HSE06 gives TiIr2In (P4/mmm) (on the lattice of ScIr2In) a DOS within ~0.2 eV of EF of 0.295 states/eV per atom and a mean magnitude of the group velocity on the Fermi surface of 6.096 10⁵ m/s.
HSE06 gives ordered In0.25Al0.75Bi (Cm) an enthalpy of formation of -0.03 eV/atom.
PBEsol gives CsKAuSb (P21/m) a cell volume per atom of 36.3 Å3/atom.
r2SCAN predicts that Cs2Mg2PSb (P4mm) has a computed Eg of 1.32 eV.
LDA gives ordered GaP0.75As0.25 (R-3m) a cell volume per atom of 16.8 Å3/atom.
PBEsol predicts that AlCuRh2 (P4mm) has an enthalpy of formation of -0.30 eV/atom.
N12-SX gives AlBa2NbO6 (Fm-3m) a computed min. direct gap of 4.761 eV.
r2SCAN predicts that HfO4Zn2 (C2/m) has a computed min. direct gap of 3.356 eV.
AM05 predicts that CsKNb2O6 (R3m) has a direction-averaged optical dielectric constant of 5.013, an isotropically averaged refractive index n(λ → ∞) of 2.239 and a refractive index difference ne − no of -0.179.
vdW-DF-C09 predicts that Ga3Al3P4As2 (Pmm2) (remark: doubtful: it includes the strain energy of another functional's geometry) has an enthalpy of formation of -0.45 eV/atom.
HSE06 gives CVZr (C2/m) (constrained to the ZrTiC lattice) a computed Eg of 0.00 eV.
PBEsol gives GeIr (P213) a density of 15.28 g cm⁻³, an average distance from each atom to its closest neighbor of 2.553 angstrom, a lattice parameter a of 4.865 angstrom and an average Ir-site bond length (13 nearest neighbors) of 2.799 angstrom.
bond-order (force field) gives wurtzite AsGa (ε_biax = -0.5% in the (11-20) plane) an E(ε) − E(0) of 0.523 meV per atom and a half-trace of the in-plane stress tensor (compression negative) of -0.732 GPa.
PBEsol gives RuTaW (Amm2) a cell volume per atom of 15.6 Å3/atom.
HSE06 gives C2PSbZr4 (P-6m2) a cell volume per atom of 16.7 Å3/atom.
MACE-MPA-0 (machine-learned potential) gives AuCr2Ir5 (I4/mmm) a B0 of 282 GPa.
r2SCAN+SOC gives C4MoSi2W (P3m1) a cell volume per atom of 11.5 Å3/atom.
r2SCAN predicts that Sc3InN4 (I4/mmm) has a lattice parameter a of 4.547 angstrom, a lattice constant c of 9.123 angstrom, a density of 5.382 g cm⁻³, an average distance from each atom to its closest neighbor of 2.248 angstrom, a d_min(Sc–first shell) of 2.203 angstrom and a longest Sc bond length in the first coordination shell of 2.281 angstrom.
rev-vdW-DF2 predicts that PbSnSSe (R3m) has a minimum optical phonon frequency ω_min at the Γ point (imaginary modes negative) of 14.25 1/cm.
evGW0@r2SCAN predicts that CdKNaTe2 (I-4m2) has a computed min. direct gap of 2.090 eV.
LDA gives Pd a DOS within ~0.2 eV of EF of 2.270 states/eV per atom, a mean magnitude of the group velocity on the Fermi surface of 2.900 10⁵ m/s, a direction-averaged Drude plasma frequency of 7.323 eV and a product of resistivity and electron mean free path, averaged over directions of 4.098 10⁻¹⁶ Ω m². In the lab, it shows a plasma energy of 5.46 eV (Drude fit by eye to infrared optical constants).
r2SCAN gives AlGaTe3 (Cc) (-1% biaxial strain in the (100) plane) a minimum optical phonon frequency ω_min at the Γ point (imaginary modes negative) of 37.82 1/cm.
PBEsol predicts that HgMg2S5Zn2 (I-4m2) (at 1.5 GPa) has a cell volume per atom of 21.2 Å3/atom.
LDA gives GaIrSrTi (F-43m) a computed min. direct gap of 0.792 eV.